First-principles data

Q: What does HSE06 give for Li7O2Cl3 [I4/mmm] (at 1.5 GPa)?
A: The calculated band gap is 6.7 eV.

Task: estimate the PET-MAD-S 1.6 (machine-learned potential) result for cubic Hf3ZrRu4Sb4 [#215].
Answer: polycrystalline transverse sound velocity 1.895 km s⁻¹ and elastic Debye temperature θD 230.8 K

Q: What does GGA-PBEsol give for trigonal MgPbSe2 [#164]?
A: The compression modulus is 58 GPa.

Q: What does vdW-DF give for fluorite-type CoSi2 [Fm-3m]?
A: The V/N is 13 A^3/atom.
In experiments on it, the volume is 12.87 Å³/atom (diffraction).

Task: estimate the rSCAN result for trigonal InGa2AsSb2 [#156] (-1.5% biaxial strain in the (10-10) plane).
Answer: near-Fermi-level density of states (DOS, window half-width ≈ 0.2 eV) 0.045 states/eV per atom

Q: What does HSE06 give for monoclinic In5P2As3 [#8] (at 6 GPa)?
A: The calculated minimum direct band gap is 1.206 eV.
Experimentally, In5P2As3 (alloy, F-43m) has a band gap of 0.79 eV (film, 77 K, photoluminescence).

Q: What does r²SCAN give for rhombohedral TlO3Cl [#160]?
A: The static relative permittivity is 16.

Task: estimate the GGA-PBEsol result for orthorhombic La2PtSi3 [#44].
Answer: elastic Debye temperature θD 332.4 K
In experiments on LaPt0.5Si1.5 (alloy, hexagonal AlB2-type, P6/mmm), the Debye temperature is 353 K (calorimetric, specific heat).

Q: What does PET-OMat-S+D3(BJ) (machine-learned potential) give for tetragonal CuGaI4 [#82]?
A: The E_form is -0.7 eV atom⁻¹.

Task: estimate the r²SCAN+D3(BJ) result for orthorhombic InSb (indium monoantimonide) [#63] (+2.4% biaxial strain in the (010) plane).
Answer: near-Fermi-level density of states (DOS, window half-width ≈ 0.4 eV) 0.399 states/eV per atom

Task: estimate the MACE-MPA-0 (machine-learned potential) result for WCuNi2 [I-4m2].
Answer: V/N 12 A^3/atom

Task: estimate the MS0 result for trigonal SrMgAg2Ga2 [#164].
Answer: near-Fermi-level density of states (DOS, window half-width ≈ 0.2 eV) 0.338 states/eV per atom

Task: estimate the GGA-PBEsol result for La2NiTe [R-3m].
Answer: lowest zone-center optical phonon frequency (negative if imaginary) 64.66 cm^-1

Q: What does GGA-PBEsol give for tetragonal CaOs2Al3 [#123]?
A: The near-Fermi-level density of states (DOS, window half-width ≈ 0.2 eV) is 0.696 states/eV per atom, the Hill-averaged shear modulus GH is 70.54 GPa, the E_Hill is 176.8 GPa, the C11 is 203.6 GPa, the C12 is 95.38 GPa and the C13 is 85.98 GPa.

Q: What does DD-r²SCANH+SOC give for rhombohedral Sr3Ca3GeS8 [#166]?
A: The calculated band gap is 2.1 eV.

Task: estimate the GGA-PBEsol result for monoclinic Li2ThBr2I4 [#12].
Answer: static relative permittivity 8

Q: What does r²SCAN give for monoclinic Rb2CAs2 [#12]?
A: The calculated band gap is 1.6 eV.

Q: What does MVS give for tetragonal MgInAlSe4 [#82] (+1.5% biaxial strain in the (110) plane)?
A: The calculated band gap is 3.0 eV.

Task: estimate the PET-OMat-S (machine-learned potential) result for hexagonal RbY2TlTe4 [#187].
Answer: Hill-averaged shear modulus GH 16.46 GPa, E_Hill 41.35 GPa, C11 48.94 GPa, C12 17.15 GPa, C13 17.28 GPa and C33 53.26 GPa

Q: What does r²SCAN give for monoclinic YLuTa2O8 [#5]?
A: The E_form is -3.5 eV atom⁻¹.

Q: What does GGA-PBEsol give for cubic Pd2AgZn [#225] (at 16 GPa)?
A: The calculated band gap is 0.0 eV.

Q: What does HSEsol give for tetragonal NiPdSi4 [#123]?
A: The near-Fermi-level density of states (DOS, window half-width ≈ 0.4 eV) is 0.227 states/eV per atom.

Q: What does r²SCAN give for KS [P63/mmc]?
A: The calculated minimum direct band gap is 1.921 eV.

Q: What does GW (G0W0@r²SCAN) give for tetragonal KRb4CuO2Se [#123]?
A: The calculated band gap is 2.2 eV.

Task: estimate the GGA-PBEsol result for orthorhombic BaZnO2 (barium zinc oxide) [#63] (-1.5% biaxial strain in the (001) plane, other dimensions held).
Answer: calculated band gap 2.4 eV

Q: What does PET-OMAD-S (machine-learned potential) give for β-elemental tin (+1% biaxial strain in the (110) plane)?
A: The V/N is 27 A^3/atom.
Experimentally, unstrained Sn (I41/amd) has a volume of 27.06 Å³/atom (298 K, diffraction).

Q: What does GGA-PBEsol give for ZnHg5Se4Te2 [P3m1]?
A: The compression modulus is 48 GPa.

Task: estimate the GFN1-xTB (tight binding) result for W2TiMoSe8 [Pmm2] (remark: doubtful: it relaxed to a cell whose proportions differ from the given one's by over 8%; without LO-TO splitting).
Answer: top zone-centre optical mode 301 cm^-1

Q: What does HSE12s give for Co2AlSi [Immm]?
A: The near-Fermi-level density of states (DOS, window half-width ≈ 0.4 eV) is 0.282 states/eV per atom, the spin polarisation in the vicinity of the Fermi level is -30.40 % and the maximum site-projected spin moment is 1.175 Bohr magnetons.

Q: What does GGA-PBEsol give for cubic NiSiP [#216]?
A: The E_form is -0.3 eV atom⁻¹.

Q: What does r²SCAN give for antiperovskite Ba3SnO?
A: The V/N is 33 A^3/atom.
As measured, it has a volume of 32.34 Å³/atom (diffraction).

Q: What does HSE06 give for tetragonal Ga3B4P7 [#119] (at 6 GPa)?
A: The V/N is 14 A^3/atom.